Computed values

Cd2 Hg1 S5 Zn2 (R3m), (11-20) face, 8.0 Å film; DFT-PBEsol; calculated energy gap 1.67 eV
H5As3O10 (P-1), neutral H vacancy (site 1 of 3), 36-atom cell; DFT (LDA); total spin magnetic moment of the cell 1 Bohr magnetons; maximum atom-resolved spin moment 0.661 Bohr magnetons
ZrTiN2 (R-3m), neutral Zr-on-Ti antisite, 32-atom cell, from the pure elements; DFT-PBE; formation energy E_f 0.01 eV
Mg1 O5 Zn4 (R3m); DFT-r2SCAN; calculated largest gap near E_F 1.445 eV; calculated HOMO-LUMO energy gap ΔE_HL 1.445 eV [lab value: Mg0.2Zn0.8O (wurtzite, P63mc): band gap 3.58 eV (film, 300 K, UV-Vis transmittance and reflectance)]
Mo3 Ni1 (Pm-3m), (111) face, 6.6 Å film; DFT-PBEsol; surface energy γ 2.91 J/m²
In2 Ni3 S2 (R-3m); DFT-PBEsol; density of states within about 0.4 eV of the Fermi energy 0.492 states/eV per atom
As2 Mg1 P4 Zn2 (P-42m); r²SCAN+D4; density of states within about 0.4 eV of the Fermi energy 0.245 states/eV per atom
B1 O4 Ta1 (I4_1/amd), (100) face, 9.3 Å film; DFT-PBEsol; ⟨d_NN⟩ 1.559 Å; z_max − z_min of the slab's atomic positions 8.397 Å; minimum interatomic distance 1.435 Å
C6 Hf1 Si3 Ti2 (P31m), neutral V_{Ti} defect, 36-atom cell; r²SCAN+rVV10; total spin magnetic moment of the cell 2 Bohr magnetons; maximum atom-resolved spin moment 0.300 Bohr magnetons
Fe1 Pb1 Ru2 (Fm-3m); DFT-r2SCAN; mean atomic volume 15.5 Å^3/atom
Cr2 Ge1 Si1 Te6 (R3), 2D slab, 2 layers; vdW-DF; net magnetization 0.60 μB/atom
1T-titanium diselenide, neutral Cu_{i} defect, 27-atom cell, from the pure elements; r²SCAN+D3(BJ); formation energy E_f 0.06 eV
Mo4 S3 Se4 Te1, 2D slab; DFT-r2SCAN; ⟨d_NN⟩ 2.471 Å; vertical distance between the top and bottom atoms 3.597 Å; a-axis lattice constant 6.579 Å; lattice parameter b 11.40 Å; mean nearest-neighbour (NN) distance of sulfur for a coordination number of 3 2.410 Å; mean nearest-neighbour (NN) distance of tellurium for a coordination number of 3 2.714 Å
RhCo2, (001) film, about 12 Å thick ({110} on the underlying cubic axes), with Pt for the outermost Co; WC; calculated energy gap 0.00 eV
In3 N1 P1 Sb1 (P3m1), (11-20) face, 8.1 Å film; WC; ionization energy 4.53 eV
ScV4N5 (P4/mmm); DFT-PBEsol; a-axis lattice constant 7.038 Å; lattice parameter c 3.036 Å; calculated density 3.519 g/cm^3; ⟨d_NN⟩ 1.836 Å; mean nearest-neighbour (NN) distance of vanadium for a coordination number of 3 1.821 Å